First-principles data

antifluorite Li$_{2}$S, +1.5% shear deformation between [110] and [001] by DFT-PBEsol → G$_{VRH}$ 33.61 GPa, isotropic Young's modulus in the Voigt–Reuss–Hill (VRH) scheme 79.62 GPa, strain energy 0.362 meV atom⁻¹, shear stress 0.512 GPa, Poisson's ratio from the Hill-averaged bulk and shear moduli 0.185
InGaN2 (P-4m2) by DFT-PBEsol → G$_{VRH}$ 73.93 GPa, isotropic Young's modulus in the Voigt–Reuss–Hill (VRH) scheme 192.0 GPa, elastic constant C$_{11}$ 282.5 GPa, elastic constant C$_{12}$ 60.43 GPa, elastic constant C$_{13}$ 130.3 GPa
WMoAgAl$_{5}$ (P4/mmm) by DFT-r2SCAN → G$_{VRH}$ 99.88 GPa, isotropic Young's modulus in the Voigt–Reuss–Hill (VRH) scheme 247.3 GPa, elastic constant C$_{11}$ 254.6 GPa, elastic constant C$_{12}$ 150.3 GPa, elastic constant C$_{13}$ 77.74 GPa, elastic constant C$_{33}$ 297.6 GPa
AlMoC$_{2}$ (P$\bar{6}$m2) by PET-OMat-S (machine-learned potential) → G$_{VRH}$ 74.97 GPa, isotropic Young's modulus in the Voigt–Reuss–Hill (VRH) scheme 200.8 GPa, Poisson's ratio from the Hill-averaged bulk and shear moduli 0.339, v$_{L}$ (polycrystal) 7.669 km s⁻¹, shear sound speed (polycrystalline) 3.783 km s⁻¹, Θ$_{D}$ (elastic) 557.8 K
rock salt CsCl (Fm$\bar{3}$m) by DFT-PBEsol → G$_{VRH}$ 6.65 GPa, isotropic Young's modulus in the Voigt–Reuss–Hill (VRH) scheme 17.36 GPa, elastic constant C$_{11}$ 34.08 GPa, elastic constant C$_{12}$ 5.20 GPa, elastic constant C$_{44}$ 3.72 GPa [lab value: CsCl (CsCl structure, Pm-3m): Young's modulus 25.17 GPa (polycrystal, 298 K, Voigt-Reuss-Hill average of single-crystal constants, from single-crystal elastic constants); CsCl (CsCl type, Pm-3m): shear modulus 9.91 GPa (293 K, Hill average from single-crystal constants, ultrasonic pulse)]
MoSiAs (P4/nmm) by PET-MAD-S 1.6 (machine-learned potential) → G$_{VRH}$ 104.4 GPa, isotropic Young's modulus in the Voigt–Reuss–Hill (VRH) scheme 257.5 GPa, elastic constant C$_{11}$ 248.8 GPa, elastic constant C$_{12}$ 156.8 GPa, elastic constant C$_{13}$ 81.68 GPa, elastic constant C$_{33}$ 309.5 GPa
In3GaAs4 (P-4m2) by PET-OMAD-S (machine-learned potential) → G$_{VRH}$ 25.61 GPa, isotropic Young's modulus in the Voigt–Reuss–Hill (VRH) scheme 66.26 GPa, elastic constant C$_{11}$ 92.73 GPa, elastic constant C$_{12}$ 23.44 GPa, elastic constant C$_{13}$ 43.36 GPa, elastic constant C$_{33}$ 76.34 GPa
rhombohedral GeTe, P = 3 GPa by DFT-PBEsol → G$_{VRH}$ 43.58 GPa, isotropic Young's modulus in the Voigt–Reuss–Hill (VRH) scheme 105.5 GPa, elastic constant C$_{11}$ 129.6 GPa, elastic constant C$_{12}$ 24.54 GPa, elastic constant C$_{13}$ 40.35 GPa, elastic constant C$_{33}$ 82.93 GPa [lab value: GeTe (R3m) at ambient pressure: shear modulus 23.4 GPa (ultrasonic pulse-echo time of flight), Young's modulus 50.9 GPa (resonant ultrasound spectroscopy at room temperature)]
TiWN (P3m1) by MACE-MPA-0 (machine-learned potential) → G$_{VRH}$ 41.48 GPa, isotropic Young's modulus in the Voigt–Reuss–Hill (VRH) scheme 116.1 GPa, elastic constant C$_{11}$ 300.9 GPa, elastic constant C$_{12}$ 108.0 GPa, elastic constant C$_{13}$ 136.5 GPa, elastic constant C$_{33}$ 400.9 GPa
SiGe (P-6m2), +3.6% biaxial strain in the (0001) plane by DFT-PBEsol → G$_{VRH}$ 50.15 GPa, isotropic Young's modulus in the Voigt–Reuss–Hill (VRH) scheme 117.9 GPa, elastic constant C$_{11}$ 128.5 GPa, elastic constant C$_{12}$ 24.44 GPa, elastic constant C$_{13}$ 19.21 GPa, elastic constant C$_{33}$ 165.4 GPa
B2 ScAg (Pm$\bar{3}$m) by SCAN (remark: doubtful) → G$_{VRH}$ 43.60 GPa, isotropic Young's modulus in the Voigt–Reuss–Hill (VRH) scheme 114.1 GPa, Poisson's ratio from the Hill-averaged bulk and shear moduli 0.309, v$_{L}$ (polycrystal) 4.934 km s⁻¹, shear sound speed (polycrystalline) 2.596 km s⁻¹, Θ$_{D}$ (elastic) 320.5 K
L12 HfAl$_{3}$ by DFT-PBEsol → G$_{VRH}$ 68.66 GPa, isotropic Young's modulus in the Voigt–Reuss–Hill (VRH) scheme 170.7 GPa, elastic constant C$_{11}$ 186.9 GPa, elastic constant C$_{12}$ 72.70 GPa, elastic constant C$_{44}$ 77.67 GPa, Poisson's ratio from the Hill-averaged bulk and shear moduli 0.243
YTi3N4 (Pm-3m) by PET-OMAD-S (machine-learned potential) → G$_{VRH}$ 165.9 GPa, isotropic Young's modulus in the Voigt–Reuss–Hill (VRH) scheme 406.3 GPa, maximum zone-centre phonon frequency ω$_{max}$ of the modelled cell 721.6 cm^-1, alloy formation enthalpy from the Fm$\bar{3}$m parent compounds YN and TiN 211.2 meV atom⁻¹, Poisson's ratio from the Hill-averaged bulk and shear moduli 0.225, v$_{L}$ (polycrystal) 9.074 km s⁻¹
zinc blende CuBr, P = 2 GPa by DFT-PBEsol → G$_{VRH}$ 11.45 GPa, isotropic Young's modulus in the Voigt–Reuss–Hill (VRH) scheme 32.46 GPa, elastic constant C$_{11}$ 73.32 GPa, elastic constant C$_{12}$ 61.10 GPa, elastic constant C$_{44}$ 17.42 GPa [lab value: CuBr (F-43m) at ambient pressure: C11 43.5 GPa, C12 34.9 GPa, C44 14.7 GPa]
ordered Hf$_{0.5}$Ti$_{0.5}$C (P4/mmm) by PET-OMAD-S (machine-learned potential) → G$_{VRH}$ 159.7 GPa, isotropic Young's modulus in the Voigt–Reuss–Hill (VRH) scheme 394.6 GPa, maximum zone-centre phonon frequency ω$_{max}$ of the modelled cell 645.7 cm^-1, alloy formation enthalpy from the Fm$\bar{3}$m parent compounds TiC and HfC 64.63 meV atom⁻¹, Poisson's ratio from the Hill-averaged bulk and shear moduli 0.235, v$_{L}$ (polycrystal) 7.044 km s⁻¹
SrCd$_{2}$Sb$_{2}$ (P$\bar{3}$m1) by DFT-PBEsol → G$_{VRH}$ 18.19 GPa, isotropic Young's modulus in the Voigt–Reuss–Hill (VRH) scheme 47.81 GPa, elastic constant C$_{11}$ 81.30 GPa, elastic constant C$_{12}$ 30.13 GPa, elastic constant C$_{13}$ 25.46 GPa, elastic constant C$_{33}$ 64.43 GPa
BaHI (P4/nmm) by PET-OMAD-S (machine-learned potential) → G$_{VRH}$ 15.97 GPa, isotropic Young's modulus in the Voigt–Reuss–Hill (VRH) scheme 39.75 GPa, elastic constant C$_{11}$ 46.84 GPa, elastic constant C$_{12}$ 20.46 GPa, elastic constant C$_{13}$ 17.60 GPa, elastic constant C$_{33}$ 32.72 GPa
B1 PbS by DFT-PBE → G$_{VRH}$ 30.36 GPa, isotropic Young's modulus in the Voigt–Reuss–Hill (VRH) scheme 76.50 GPa, elastic constant C$_{11}$ 125.9 GPa, elastic constant C$_{12}$ 16.72 GPa, elastic constant C$_{44}$ 20.05 GPa, Poisson's ratio from the Hill-averaged bulk and shear moduli 0.260 [lab value: shear modulus 31.9 GPa (galena, single crystal, 298 K), Young's modulus 70.2 GPa (300 K, from measured sound speeds, ultrasonic pulse-echo), C11 127 GPa (rock salt, 300 K), C12 28.9 GPa (galena, 298 K), C44 24.8 GPa (300 K), Poisson's ratio 0.28 (300 K, ultrasonic pulse-echo)]
AlB5N6 (P31m) by PET-OMAD-S (machine-learned potential) → G$_{VRH}$ 267.5 GPa, isotropic Young's modulus in the Voigt–Reuss–Hill (VRH) scheme 631.3 GPa, maximum zone-centre phonon frequency ω$_{max}$ of the modelled cell 1053 cm^-1, alloy formation enthalpy from the P63mc parent compounds AlN and BN 134.9 meV atom⁻¹, Poisson's ratio from the Hill-averaged bulk and shear moduli 0.180, Vickers hardness predicted by an empirical model 40.39 GPa
CdZnO2 (P3m1) by DFT-PBEsol → G$_{VRH}$ 24.24 GPa, isotropic Young's modulus in the Voigt–Reuss–Hill (VRH) scheme 67.99 GPa, elastic constant C$_{11}$ 142.8 GPa, elastic constant C$_{12}$ 92.50 GPa, elastic constant C$_{13}$ 97.75 GPa, elastic constant C$_{33}$ 200.3 GPa
K$_{4}$HgP$_{2}$ (R$\bar{3}$m) by DFT-PBEsol → G$_{VRH}$ 9.00 GPa, isotropic Young's modulus in the Voigt–Reuss–Hill (VRH) scheme 23.15 GPa, elastic constant C$_{11}$ 31.84 GPa, elastic constant C$_{12}$ 10.64 GPa, elastic constant C$_{13}$ 8.47 GPa
rock salt CaTe by PET-OMAD-S (machine-learned potential) → G$_{VRH}$ 25.65 GPa, isotropic Young's modulus in the Voigt–Reuss–Hill (VRH) scheme 63.93 GPa, elastic constant C$_{11}$ 95.42 GPa, elastic constant C$_{12}$ 15.30 GPa, elastic constant C$_{44}$ 18.88 GPa, Poisson's ratio from the Hill-averaged bulk and shear moduli 0.246
ordered Si$_{0.5}$Ge$_{0.5}$O$_{2}$ (I4$_{1}$md) by DFT-PBEsol → G$_{VRH}$ 163.0 GPa, isotropic Young's modulus in the Voigt–Reuss–Hill (VRH) scheme 404.2 GPa, maximum zone-centre phonon frequency ω$_{max}$ of the modelled cell 878.6 cm^-1, alloy formation enthalpy from the P42/mnm parent compounds GeO$_{2}$ and SiO$_{2}$ 23.93 meV atom⁻¹, Poisson's ratio from the Hill-averaged bulk and shear moduli 0.240, v$_{L}$ (polycrystal) 9.498 km s⁻¹
Ga3PSb2 (Imm2) by DFT-PBEsol → G$_{VRH}$ 36.67 GPa, isotropic Young's modulus in the Voigt–Reuss–Hill (VRH) scheme 91.53 GPa, Poisson's ratio from the Hill-averaged bulk and shear moduli 0.248, Vickers hardness predicted by an empirical model 5.537 GPa, v$_{L}$ (polycrystal) 4.557 km s⁻¹, shear sound speed (polycrystalline) 2.638 km s⁻¹